compound	space group	case	functional	remark	result	expt.
CsRbLiSb	P21/m, No. 11	-	AM05	-	bulk modulus 13 GPa	-
MgAg2SnS4	P-42m	-	SevenNet-l3i5 (machine-learned potential)	-	elastic constant C44 20.67 GPa; Poisson's ratio (Hill average) 0.366; longitudinal speed of sound in a polycrystal 4.166 km/s; transverse speed of sound in a polycrystal 1.917 km/s; elastic Debye temperature 221.2 K	-
Ti2Cu3Ni	Cmmm, No. 65	-	BEEF-vdW	-	volume 13.5 Å³ per atom	-
Ge4Zn2O4Br3Cl	P1, No. 1	at 2 GPa	rev-vdW-DF2	-	calculated band gap 2.14 eV	-
TlCrO2Cl2	Pmm2, No. 25	spins alternating (010) planes	r2SCAN+rVV10	-	volume 18.1 Å³ per atom	-
VTiSe3Te	Pm, No. 6	-	r2SCAN+D3(BJ)	-	calculated band gap 0.00 eV	-
SnSSe	P63mc, No. 186	+2% biaxial strain in the (0001) plane	DFT (LDA)	-	calculated band gap 0.53 eV	SnSSe (alloy, P-3m1): band gap = 1.59 eV (nanostructure, diffuse reflectance)
Ca2CrO4	I4/mmm, No. 139	spins alternating (110) planes	DFT (r2SCAN)	doubtful: it includes the strain energy of another functional's geometry	energy relative to the ferromagnetic start 104.5 meV per Cr atom	-
CdTa2Mo	P4/mmm	-	DFT (PBEsol)	-	elastic constant C44 95.46 GPa; Poisson's ratio (Hill average) 0.310; longitudinal speed of sound in a polycrystal 4.558 km/s; transverse speed of sound in a polycrystal 2.391 km/s; elastic Debye temperature 306.4 K	-
SrLa2Cu3Ag3	P-62m, No. 189	-	PET-MAD-S 1.6 (machine-learned potential)	-	volume 23.1 Å³ per atom	-
C20H16Br4FeS8Se8	P-1	+1% uniaxial strain along [010]	r2SCAN+D3(BJ)	-	density of states within about 0.4 eV of the Fermi level 0.112 states/eV per atom; spin polarisation near the Fermi level -38.33 %; largest spin moment on one atom 3.807 μB; energy relative to the unstrained cell 0.063 meV/atom; uniaxial stress, positive in tension 0.105 GPa	-
Ca2SnO4	Pbam	+2% biaxial strain in the (100) plane	hybrid DFT (HSE06)	-	volume 13.5 Å³ per atom	unstrained Ca2SnO4 (Pbam): volume = 13.02 Å³/atom (diffraction)
SrLiP	P63/mmc	on the lattice of SrLiAs	WC	-	elastic constant C33 61.62 GPa; elastic constant C44 34.77 GPa; Poisson's ratio (Hill average) 0.146; longitudinal speed of sound in a polycrystal 5.190 km/s; transverse speed of sound in a polycrystal 3.342 km/s; elastic Debye temperature 382.4 K	-
MgZn4Se4Te	R3m, No. 160	-	DFT (r2SCAN)	-	formation energy -0.85 eV per atom	-
CaIn2CdCl6	R3, No. 146	-	HSE12	-	calculated smallest direct gap 4.688 eV	-
C10H2CuF12O4	P-1, No. 2	at 4 GPa	rVV10	-	lowest optical phonon at the zone centre (negative if imaginary) 49.12 cm⁻¹	-
KH2I	P21/m, No. 11	-	HSE06+D3(BJ)	-	calculated smallest direct gap 5.463 eV	-
MoReS4	P-6m2	at 1 GPa	r2SCAN+rVV10	-	magnetic moment 0.14 μB per atom	-
MnFe2Ni8	C2/m, No. 12	+1.2% uniaxial strain along [100]	MEAM (force field)	-	energy relative to the unstrained cell 0.890 meV/atom; uniaxial stress, positive in tension 2.083 GPa	-
orthorhombic Ag3Sn	-	+3% shear strain between [010] and [001]	AM05	-	density of states within about 0.2 eV of the Fermi level 0.283 states/eV per atom	-
PbHgSe2	Amm2	at 1 GPa	r2SCAN+rVV10	-	lattice constant a 4.331 Å; lattice constant b 4.003 Å; lattice constant c 11.83 Å; density 9.160 g/cm³; mean distance to the nearest neighbour 2.833 Å; shortest distance from Se to its first shell of neighbours 2.711 Å	-
SbS2	C2/m, No. 12	-	r2SCAN+D3(BJ)	doubtful	electron effective mass 0.68 electron masses	-
TiAl3	Fm-3m, No. 225	-	EAM (force field)	-	volume 18.3 Å³ per atom	-
Cu2HgGa2S5	Cm	-	DFT (r2SCAN)	-	mean distance from the Ga site to its 4 nearest neighbours 2.310 Å	-